DFT results

Rb3Cl2Br (P-3m1) / PET-OMAD-S+D3(BJ) (machine-learned potential) / volume: 34.5 Å3/atom
monoclinic IrAg2BaF8 (P2/m, #10) / DFT-r2SCAN / volume: 15.4 Å3/atom
α-Ti3C2Si / DFT-PBEsol / volume: 11.7 Å3/atom [measured: volume 12.06 Å³/atom (diffraction)]
AgIn6Bi (P4/mmm) / DFT-PBEsol / volume: 25.0 Å3/atom
trigonal CoTaBaO6 (P312, #149), ferromagnetic alignment / DFT-PBEsol / volume: 14.3 Å3/atom
tetragonal BiCuCa (P4/nmm, #129) / PET-OMat-S (machine-learned potential) / volume: 24.9 Å3/atom
Ti4NiAu3 (P4/mmm) / MACE-MPA-0 (machine-learned potential) / volume: 16.3 Å3/atom
Pd6AgAuZn4 (I4/mmm) / PET-OMat-S (machine-learned potential) / volume: 15.2 Å3/atom